Computed values

Calculations on TiNb2TaC4 [No. 123] with rev-vdW-DF2 yield a density of states within about 0.4 eV of the Fermi level of 0.350 states/eV per atom.
Calculations on the neutral point defect He_i in RaSnF6 [No. 148] (24-atom simulation cell, with respect to the elemental phases) with PET-MAD-S 1.6 (machine-learned potential) yield a defect formation energy of 0.99 eV.
With DFT-PBEsol, we obtain for the HgZn3Se4 (11-20) surface [No. 156] (slab thickness = 4.1 Å) a surface energy of 0.24 J/m².
With DFT-PBEsol, we obtain for the MgHg2ZnTe4 (11-20) surface [No. 160] (slab thickness = 6.8 Å) an electron affinity of 3.84 eV.
With DFT-r2SCAN, we obtain for TiV5W6 [Immm] a volume of 14.6 Å³ per atom.
Calculations on D019 Fe3Ge with HSE03 yield a density of states within about 0.4 eV of the Fermi level of 0.368 states/eV per atom, a spin polarisation near the Fermi level of -38.67 % and a largest spin moment on one atom of 3.103 μB. When Fe3Ge (P63/mmc) is measured, the ordered moment is 2 μB (hexagonal kagome, Mn3Sn type, for Fe).
With PET-OMat-S (machine-learned potential), we obtain for the Ca2NH (001) surface [No. 227] (slab thickness = 12.5 Å) a surface energy of 0.55 J/m².
Calculations on Ti2WNi [No. 123] with EAM (force field) yield a shear modulus (Hill average) of 64.85 GPa, a Young's modulus (Hill average) of 171.7 GPa, an elastic constant C11 of 227.1 GPa, an elastic constant C12 of 131.7 GPa, an elastic constant C13 of 140.4 GPa and an elastic constant C33 of 188.9 GPa.